Q: What does DFT (PBEsol) give for indium on the germanium site (In_Ge) (site 2 of 3) in La₂PdAu₃Ge₄ (space group P-4m2, tetragonal) (1 in 16)?
A: The density of states within about 0.4 eV of the Fermi level is 0.439 states/eV per atom.

Q: What does HSE06 hybrid DFT give for K₂PdCdHgCl₈ (space group Cm, monoclinic)?
A: The mean distance from Hg to its 2 nearest neighbours is 2.347 Å and the mean distance from Cd to its 2 nearest neighbours is 2.411 Å.

Q: What does PBEsol+U give for the (010) surface of BeZnTe₂ (space group Pna2₁, orthorhombic) (12.4 Å film)?
A: The electron affinity is 3.3 eV.

Task: estimate the r²SCAN+D3(BJ)-ATM result for the (010) surface of V₃Mo₂Ru (space group Cmmm, orthorhombic) (19.2 Å film).
Answer: calculated band gap 0.0 eV

Q: What does r²SCAN+SOC give for neutral antisite titanium on the copper sublattice (Ti_Cu) in Ti₃Ru₂Cu (space group P4/mmm, tetragonal) (24-atom cell)?
A: The density of states within about 0.4 eV of the Fermi level is 0.777 states/eV per atom.

Task: estimate the HSE06 hybrid DFT result for Cm3CdO4 (space group Pm-3m) (remark: not the ground state; doubtful).
Answer: density of states within about 0.4 eV of the Fermi level 0.299 states/eV per atom and spin polarisation near the Fermi level -9.76 %

Q: What does HSE06 hybrid DFT give for the (101) surface of Pt3Ga (space group I4/mcm) (4.5 Å film) (remark: doubtful: it includes the strain energy of another functional's geometry)?
A: The surface energy is 1.7 J/m2.

Task: estimate the DFT-LDA result for a neutral antimony interstitial (Sbᵢ) in Bi₂InSb₃Te₉ (space group P3m1, trigonal) (45-atom cell, from the pure elements) (remark: doubtful: it includes the strain energy of another functional's geometry).
Answer: formation energy 0.9 eV

Q: What does DFT (PBEsol) give for neutral antisite ruthenium on the tantalum sublattice (Ru_Ta) in TaRuNi₄ (space group F-43m, cubic) (24-atom cell, from the pure elements)?
A: The formation energy is 2.1 eV.

Q: What does DFT (PBEsol) give for CsRbPdSe2 (space group C2/m)?
A: The bulk modulus is 29 GPa.

Q: What does SevenNet-l3i5 (machine-learned potential) give for MgZrPt₂ (space group Cmcm, orthorhombic)?
A: The volume is 18 Å³/atom.

Q: What does HSE06 hybrid DFT give for CsRb₂CrF₆ (space group Fm-3m, cubic)?
A: The formation energy is -3.0 eV/atom.

Q: What does PET-OMat-S (machine-learned potential) give for a neutral sulfur vacancy defect (v_S) (8-fold site) in Cu₄TlS₃ (space group P4/mmm, tetragonal) (32-atom cell, from the pure elements)?
A: The formation energy is 1.5 eV.

Task: estimate the optPBE-vdW result for TaNi₆Ga (space group P4/mmm, tetragonal).
Answer: density of states within about 0.4 eV of the Fermi level 0.402 states/eV per atom

Q: What does SCAN+rVV10 give for a sheet of Hf₃ZrS₂Se₆?
A: The electron affinity is 5.1 eV.

Task: estimate the DD-r²SCANH result for wolframite-type magnesium molybdate.
Answer: calculated widest gap near the Fermi level 4.562 eV and calculated gap between filled and empty levels 4.562 eV
In experiments on MgMoO4 (C2/m), the optical gap is 4.97 eV (the energy at which the edge's Urbach tails converge, from 100 to 500 K, by optical absorption, on a single crystal).

Task: estimate the r²SCAN+D4 result for the (010) surface of Mg₃SSe₂ (space group Immm, orthorhombic) (10.7 Å film).
Answer: surface energy 0.5 J/m2

Q: What does DFT (PBEsol) give for SrAg₆Sn₂ (space group P4/mmm, tetragonal)?
A: The density of states within about 0.4 eV of the Fermi level is 0.304 states/eV per atom.

Q: What does r²SCAN+D3(BJ) give for Zn₃AlGa₄ (space group R-3m, rhombohedral) (remark: doubtful: it includes the strain energy of another functional's geometry)?
A: The energy of mixing from Zn3Ga5 and Zn3Al5 in the R-3m structure is 10.10 meV/atom.

Q: What does r2SCAN meta-GGA give for Mg2PdNi (space group P4/mmm)?
A: The lattice constant a is 4.207 Å and the lattice constant c is 3.332 Å.

Task: estimate the r2SCAN meta-GGA result for the (001) surface of BaNiGa₂ (space group Cmcm, orthorhombic) (7.1 Å film).
Answer: work function 3.3 eV

Q: What does DFT (PBEsol) give for Cu₅In (space group P-62m, hexagonal)?
A: The density of states within about 0.4 eV of the Fermi level is 0.280 states/eV per atom.

Q: What does r²SCAN+D3(BJ) give for WN₂ (tungsten dinitride) (space group P6₄22, hexagonal)?
A: The formation energy is -0.3 eV/atom.

Task: estimate the HSE06 hybrid DFT result for the (010) surface of ScPb₂BiO₆ (space group P2₁/c, monoclinic) (11.7 Å film).
Answer: ionization potential 6.5 eV